DFT results

compound; space group; system; theory; result; observed
SrGe2; P-3m1; -; DFT (r2SCAN); "lattice constant a 4.131 Å; lattice constant c 5.146 Å; density 5.085 g/cm³; mean distance to the nearest neighbour 2.774 Å; shortest distance between two atoms 2.577 Å"; a = 4.104, c = 5.165 Å (experimental value quoted from Evers et al.)
NbWO4; -; (100) film, about 11 Å thick ({110} on the underlying tetragonal axes); DFT (PBE); "lattice constant a 2.797 Å; lattice constant b 7.099 Å; mean distance to the nearest neighbour 1.974 Å; height between the outermost atoms 9.886 Å"; -
VSi2; Fddd; -; DFT (LDA); "lattice constant a 4.477 Å; lattice constant b 7.878 Å; lattice constant c 8.295 Å; density 4.863 g/cm³; mean distance to the nearest neighbour 2.437 Å; shortest distance between two atoms 2.427 Å"; VSi2 (C40, P6222): density = 4.63 g/cm³
Sc3InAlN5; I4mm; -; DFT (PBEsol); "lattice constant a 3.145 Å; lattice constant c 22.21 Å"; -